First-principles data

We ran HISS on BaAg2SiSe4 [I-42m] and found that its stiffness matrix element C13 is 33.63 GPa, its stiffness matrix element C33 is 46.27 GPa, its stiffness matrix element C44 is 18.17 GPa, its Poisson's ratio (Voigt–Reuss–Hill average) is 0.338, its aggregate compressional wave velocity VP is 3.490 km s⁻¹ and its transverse acoustic velocity vT in polycrystalline form is 1.725 km s⁻¹.
When IrCu2Al4 [Cmmm] is calculated with DFT-LDA, the calculated band gap Eg is 0.00 eV.
We ran optB88-vdW on Li3Zn [I4/mmm, tetragonal] (cell parameters taken from Pd3Zn) and found that its near-Fermi-level density of states (DOS, window half-width ≈ 0.2 eV) is 0.369 states/eV per atom and its average Fermi velocity is 8.549 10⁵ m/s.
When LiScPt [P2_1/m, monoclinic] is calculated with r²SCAN+SOC, the volume per atom is 16.9 Å³/atom.
When C15 LaNi2 is calculated with TM, the near-Fermi-level density of states (DOS, window half-width ≈ 0.2 eV) is 0.586 states/eV per atom.
When BaHBrCl [Pm] (-0.5% biaxial strain in the (001) plane) is calculated with DFT (PBEsol) (remark: without LO-TO splitting), the maximum zone-center phonon frequency (no LO-TO splitting) is 4113 1/cm.
We ran rigid-ion Morse (force field) on cubic calcium metasilicate perovskite ((110)-plane biaxial strain: +1.5%) and found that its E_strain is 6.669 meV/atom and its average in-plane normal stress (+ tensile, − compressive) is 7.203 GPa.
We ran PET-OMat-S (machine-learned potential) on CsBe4P3 [P4/mmm, tetragonal] (remark: without LO-TO splitting) and found that its maximum zone-center phonon frequency (no LO-TO splitting) is 581 1/cm.
When monoclinic barium carbonate is calculated with r2SCAN meta-GGA, the static dielectric constant ε0 is 7.4. In the lab, BaCO3 (witherite, Pnma) shows a static permittivity of 8.53 (at 1 MHz).
We ran DFT (PBEsol) on ZrV2Ga4 [I4/mmm, tetragonal] (remark: doubtful) and found that its bulk resistivity at room temperature is 37.6 micro-ohm cm.
We ran r2SCAN meta-GGA on Hf3SnH [Pm-3m] and found that its density is 12.55 g cm⁻³, its avg. NN distance rNN is 2.396 Å, its lattice parameter a is 4.425 Å and its ⟨d⟩ from the Hf site to its 2 NNs is 2.213 Å.
When BiCuSeO [P4/nmm] (at 3 GPa) is calculated with M05-2X, the calculated Eg (direct) is 4.539 eV.
When SrZn2P2 [I4/mmm, tetragonal] is calculated with SCAN, the volume per atom is 19.9 Å³/atom.
We ran r2SCAN meta-GGA on Fe2Si (diiron silicide) [P-3m1, trigonal] (remark: doubtful) and found that its lowest optical phonon frequency at Γ (imaginary shown as negative) is 239.2 1/cm.
We ran N12 on MgHg2O3 [Immm] and found that its near-Fermi-level density of states (DOS, window half-width ≈ 0.2 eV) is 0.181 states/eV per atom.
We ran DFT-LDA on Al (aluminum) [Fm-3m, cubic] and found that its near-Fermi-level density of states (DOS, window half-width ≈ 0.2 eV) is 0.380 states/eV per atom, its average Fermi velocity is 14.97 10⁵ m/s, its direction-averaged Drude plasma frequency is 12.55 eV and its orientationally averaged ρλ figure of merit is 4.946 10⁻¹⁶ Ω m². In the lab, it shows a plasma energy of 15 eV and a product of resistivity and mean free path of 7.6 10⁻¹⁶ Ω m² (single crystal, by Fuchs' model, residual resistivity against thickness).